DFT results

Mg$_{3}$In$_{2}$O$_{6}$ (magnesium indium oxide) (R3m) by HSE06 -> mean atomic volume 12.7 A^3/atom
Co$_{4}$Al$_{3}$Si (cobalt aluminum silicide) (Im$\bar{3}$m) by HSE06 -> net spin moment 0.30 Bohr magnetons per atom
V2Co (I4/mcm) by PET-OMat-S (machine-learned potential) -> compression modulus 203 GPa
GaSi$_{2}$Ge (R3m) by LDA (VWN) -> density of states within about 0.2 eV of the Fermi energy 0.384 states/eV per atom, average electron speed at the Fermi level 10.09 10⁵ m/s
anti-ReO3 Cu$_{3}$N, biaxially strained by +2.25% in the (001) plane, cell otherwise fixed by LAK -> strain energy per atom 8.463 meV atom⁻¹, direction-averaged in-plane stress σ$_{ip}$ (positive for tension) 4.846 GPa
LaAgCdP$_{2}$ (lanthanum silver cadmium phosphide) (P3m1), using the LaAgCdAs$_{2}$ cell parameters by HSEsol -> theoretical E$_{g}$^dir 1.243 eV
Cu$_{2}$NiPt intermetallic (P4/mmm) by LDA (remark: doubtful: the average over energy may be far from the value at the Fermi level itself, and can even change the other way) -> density of states within about 0.2 eV of the Fermi energy 1.178 states/eV per atom
Fr$_{6}$H$_{2}$BrCl$_{3}$ (Cm), -1.5% (100) biaxial strain by r2SCAN -> unit cell dimension a 26.29 angstrom, lattice parameter b 4.868 angstrom, c-axis length 8.436 angstrom, crystal density 4.958 g/cm3, mean nearest-neighbour (NN) spacing 3.439 angstrom, shortest bond length from Cl to its first coordination sphere 3.536 angstrom
CdZn4O5 (C2/m), on the lattice of MgZn4O5 by DD-RSH-CAM -> theoretical E$_{g}$^dir 4.236 eV
CdI2-type SiS2 (P-3m1), -0.5% uniaxial strain along [11-20] by PET-OMat-S+D3(BJ) (machine-learned potential) (remark: without LO-TO splitting) -> maximum zone-center phonon frequency (no LO-TO splitting) 576 cm⁻¹ [observed: unstrained SiS2 (bulk chain structure of edge-sharing tetrahedra, Ibam): highest zone-centre phonon = 630 cm⁻¹ (Raman)]
Cs$_{2}$Cd$_{2}$BrCl$_{5}$ (Cm) by evGW0@r²SCAN -> theoretical E$_{g}$^dir 5.687 eV
BaSe$_{2}$S (Cc) by LDA (remark: doubtful: it relaxed to a cell whose proportions differ from the given one's by over 8%) -> ΔE$_{f}$ -1.11 eV per atom
InAl$_{2}$As$_{3}$ (indium aluminum arsenide) (Imm2), at 4 gigapascals by PBEsol -> mean atomic volume 23.2 A^3/atom
MgMnPt$_{4}$Au$_{2}$N$_{2}$ (I4/mmm) by LDA (remark: not the ground state) -> theoretical E$_{gap}$ 0.00 eV
CaAg$_{2}$S$_{2}$ (calcium silver sulfide) (P$\bar{3}$m1) by LDA -> m$_{e}$* 0.15 mₑ
W$_{2}$AlNi intermetallic (Pmm2) by r2SCAN -> density of states within about 0.2 eV of the Fermi energy 0.855 states/eV per atom, average electron speed at the Fermi level 2.689 10⁵ m/s, directionally averaged bare plasma frequency 4.186 eV, ρ × λ (directional average) 9.825 10⁻¹⁶ Ω m²